PET-OMat-S (machine-learned potential) predicts that B$_2$NP (P3m1, trigonal) (+2% axial strain in the [0001] direction) has an atomic volume of 8.9 Å³ per atom. LDA predicts that Tl2Cu2Cl3Br3 (Cm) has an atomic volume of 22.5 Å³ per atom. In the lab, SnO2 (P42/mnm) shows a volume of 11.92 Å³/atom (diffraction). rigid-ion Morse (force field) predicts that tin dioxide (P6$_2$22, hexagonal) has an atomic volume of 24.0 Å³ per atom. PET-OMat-S (machine-learned potential) gives Mn3Co2NiGe6 (Cmmm) an atomic volume of 14.5 Å³ per atom.